Calculated properties

formula	space group	case	theory	remark	result	expt.
WRuN	P4/nmm	+2.4% uniaxial strain along [100], other dimensions held	GGA-PBEsol	-	density of states N(E) averaged over approximately EF ± 0.2 eV 0.712 states/eV per atom; E(ε) − E(0) 12.66 meV/atom; uniaxial tensile stress (negative in compression) 14.33 GPa	-
NbMo2C3	P-62m	at 10 GPa	GGA-PBEsol	-	density of states N(E) averaged over approximately EF ± 0.2 eV 0.364 states/eV per atom	-
W3TaFe8	P3m1	-	EAM (force field)	-	G_VRH 98.35 GPa; aggregate Young's modulus Y (VRH) 260.4 GPa; C11 390.0 GPa; C12 176.8 GPa; C13 174.5 GPa; C33 384.2 GPa	-
PtCo3Ge2Si2	Pm	-2% uniaxial strain along [001]	TPSS	-	density of states N(E) averaged over approximately EF ± 0.2 eV 0.445 states/eV per atom	-
Zn6S3Te2Se	P31m	-	HSEsol	-	calculated bandgap energy 1.54 eV	-
Ga3N2Sb	P3m1	-	GGA-PBE	doubtful	density of states N(E) averaged over approximately EF ± 0.2 eV 0.222 states/eV per atom	-
Ba2ZrTiO6	Amm2	+1% biaxial strain in the (100) plane	HSEsol	-	calculated bandgap energy 4.34 eV	unstrained Ba2ZrTiO6 (alloy, Pm-3m): band gap 3.3 eV (diffuse reflectance)
ordered NbS0.5Se1.5	-	two-dimensional structure	GGA-PBEsol	-	⟨dNN⟩ 2.514 Å; vertical distance between the top and bottom atoms 3.402 Å; cell parameter a 3.386 Å; unit-cell edge length b 5.884 Å; avg. 1NN shell distance (Nb site) 2.753 Å	-
HfGeSi4O12	C2	-	GGA-PBEsol	-	shortest center-to-vertex distance in the O coordination polyhedron 1.625 Å	-
ZrTa	Cmmm	-	GGA-PBEsol	-	crystal density 11.62 g/cc; ⟨dNN⟩ 2.911 Å; cell parameter a 3.340 Å; unit-cell edge length b 4.770 Å; cell parameter along the c axis 4.880 Å; Zr-site bond length averaged over the 8 nearest neighbours 2.934 Å	-
cubic BaTiO3	Pm-3m	+1.5% uniaxial strain along [110]	HSE06	-	calculated bandgap energy 3.06 eV	unstrained BaTiO3 (Pm-3m): band gap 3.41 eV (thermal gap from high-temperature equilibrium conductivity (above 600 C), conductivity minimum vs PO2)
ordered CsSn0.5Ge0.5Br3	P4/m	+2.4% biaxial strain in the (100) plane	LDA	-	CBM effective mass 0.10 m_e	-